Calculated properties

SiAs2 (silicon diarsenide) in Pnnm, orthorhombic
functional: r²SCAN+rVV10
E_f: 0.0 eV/atom
measured: SiAs2 (Pbam): formation enthalpy -0.03835 eV/atom (298 K, direct synthesis drop calorimetry)

BaTl intermetallic in I4/mmm, tetragonal
functional: DFT (r2SCAN)
E_f: -0.5 eV/atom